| compound | symmetry | system | functional | theoretical band-gap energy [eV] | experimental value |
|---|---|---|---|---|---|
| hexagonal TaNbCP | P-6m2 | (11-20) surface plane, 8.1 Å thick film | DFT-PBEsol | 0.0 | - |
| 1T-TiTe2 | P-3m1 | nanosheet, 4L | LDA (VWN) | 0.0 | bulk TiTe2 (P-3m1): band gap 0 eV (metallic, no gap) |